{"compound": "GaInPSb", "space_group": "Pmm2", "system": "+1% biaxial strain in the (001) plane", "method": "DFT (PBE)", "remark": "without LO-TO splitting", "maximum zone-center phonon frequency (no LO-TO splitting) [cm⁻¹]": 284}
{"compound": "ZnO", "space_group": "P42/mnm", "system": "+2% uniaxial strain along [001], other dimensions held", "experiment": "unstrained ZnO (P63mc): highest zone-centre phonon = 551.7 cm⁻¹ (single crystal, 10 K, inelastic neutron scattering)", "method": "DFT (PBE)", "remark": "without LO-TO splitting", "maximum zone-center phonon frequency (no LO-TO splitting) [cm⁻¹]": 531}
{"compound": "In2AlN3", "space_group": "P3m1", "method": "MACE-MPA-0+D3(BJ) (machine-learned potential)", "remark": "without LO-TO splitting", "maximum zone-center phonon frequency (no LO-TO splitting) [cm⁻¹]": 764}
{"compound": "ZrSi5N8", "space_group": "R-3m", "method": "DFT (PBE)", "remark": "without LO-TO splitting", "maximum zone-center phonon frequency (no LO-TO splitting) [cm⁻¹]": 912}
{"compound": "cubic CeO2", "system": "+2% uniaxial strain along [110]", "experiment": "unstrained CeO2 (cubic fluorite, Fm-3m): highest zone-centre phonon = 462 cm⁻¹ (powder, Raman spectroscopy)", "method": "PBE+D3(BJ)", "remark": "without LO-TO splitting", "maximum zone-center phonon frequency (no LO-TO splitting) [cm⁻¹]": 418}
{"compound": "VS2", "system": "sheet, +3% uniaxial strain in its plane, at right angles to a shortest lattice vector, other dimensions held", "method": "SevenNet-0 (machine-learned potential)", "remark": "without LO-TO splitting", "maximum zone-center phonon frequency (no LO-TO splitting) [cm⁻¹]": 337}
{"compound": "ordered Ge0.25Si0.75", "space_group": "P3m1", "system": "+0.8% uniaxial strain along [0001]", "experiment": "Ge0.25Si0.75 (diamond-type random alloy, Fd-3m): highest zone-centre phonon = 502 cm⁻¹ (film, 300 K, Raman scattering)", "method": "GFN1-xTB (tight binding)", "remark": "without LO-TO splitting", "maximum zone-center phonon frequency (no LO-TO splitting) [cm⁻¹]": 442}
{"compound": "Al2SnWO8", "space_group": "Cm", "method": "PET-MAD-S 1.6 (machine-learned potential)", "remark": "without LO-TO splitting", "maximum zone-center phonon frequency (no LO-TO splitting) [cm⁻¹]": 1007}
{"compound": "TaSe2", "system": "freestanding sheet, +0.75% uniaxial strain along a shortest lattice vector", "method": "MACE-MPA-0 (machine-learned potential)", "remark": "without LO-TO splitting", "maximum zone-center phonon frequency (no LO-TO splitting) [cm⁻¹]": 246}
{"compound": "ScInN2", "space_group": "P4/mmm", "method": "DFT (PBEsol)", "remark": "without LO-TO splitting", "maximum zone-center phonon frequency (no LO-TO splitting) [cm⁻¹]": 510}
{"compound": "ordered W0.5Mo0.5N", "space_group": "Pmma", "method": "SevenNet-l3i5 (machine-learned potential)", "remark": "without LO-TO splitting", "maximum zone-center phonon frequency (no LO-TO splitting) [cm⁻¹]": 552}
{"compound": "Sn2CO", "space_group": "R-3m", "method": "SevenNet-l3i5 (machine-learned potential)", "remark": "without LO-TO splitting", "maximum zone-center phonon frequency (no LO-TO splitting) [cm⁻¹]": 376}
{"compound": "BaCo2CN", "space_group": "Fmmm", "method": "MACE-MPA-0 (machine-learned potential)", "remark": "without LO-TO splitting", "maximum zone-center phonon frequency (no LO-TO splitting) [cm⁻¹]": 683}
{"compound": "In2GaAlAs4", "space_group": "Pmm2", "system": "on the lattice of In2GaAlSb4", "method": "DFT (PBE)", "remark": "without LO-TO splitting", "maximum zone-center phonon frequency (no LO-TO splitting) [cm⁻¹]": 247}
{"compound": "fluorite CaF2", "experiment": "highest zone-centre phonon = 320 cm⁻¹ (fluorite, Raman spectroscopy)", "method": "PET-OMat-S (machine-learned potential)", "remark": "without LO-TO splitting", "maximum zone-center phonon frequency (no LO-TO splitting) [cm⁻¹]": 306}
{"compound": "MnBr2", "space_group": "P4_2/mnm", "method": "rev-vdW-DF2", "remark": "not the ground state; without LO-TO splitting", "maximum zone-center phonon frequency (no LO-TO splitting) [cm⁻¹]": 186}
{"compound": "Ru5Pt3", "space_group": "Pmm2", "method": "PET-OMAD-S (machine-learned potential)", "remark": "without LO-TO splitting", "maximum zone-center phonon frequency (no LO-TO splitting) [cm⁻¹]": 226}
{"compound": "NiAs-type RhBi", "method": "CHGNet 0.3.0 (machine-learned potential)", "remark": "without LO-TO splitting", "maximum zone-center phonon frequency (no LO-TO splitting) [cm⁻¹]": 142}
{"compound": "pyrite-type MgTe2", "space_group": "Pa-3", "system": "-0.75% biaxial strain in the (111) plane", "method": "DFT-LDA", "remark": "without LO-TO splitting", "maximum zone-center phonon frequency (no LO-TO splitting) [cm⁻¹]": 244}
{"compound": "antifluorite Rb2S", "space_group": "Fm-3m", "system": "-3% biaxial strain in the (001) plane, other dimensions held", "method": "DFT (PBEsol)", "remark": "without LO-TO splitting", "maximum zone-center phonon frequency (no LO-TO splitting) [cm⁻¹]": 179}
{"compound": "Zr2As3PS12", "space_group": "Pm", "method": "DFT (PBE)", "remark": "without LO-TO splitting", "maximum zone-center phonon frequency (no LO-TO splitting) [cm⁻¹]": 607}
{"compound": "Ge2Si", "space_group": "Imm2", "method": "PET-MAD-S 1.6 (machine-learned potential)", "remark": "without LO-TO splitting", "maximum zone-center phonon frequency (no LO-TO splitting) [cm⁻¹]": 400}
{"compound": "zinc-blende GaP", "space_group": "F-43m", "system": "-1% biaxial strain in the (110) plane", "experiment": "unstrained GaP (zinc blende, F-43m): highest zone-centre phonon = 367 cm⁻¹ (Raman spectroscopy)", "method": "PW91", "remark": "without LO-TO splitting", "maximum zone-center phonon frequency (no LO-TO splitting) [cm⁻¹]": 362}
{"compound": "Mo2CuAl", "space_group": "P4/mmm", "method": "DFT (PBE)", "remark": "without LO-TO splitting", "maximum zone-center phonon frequency (no LO-TO splitting) [cm⁻¹]": 330}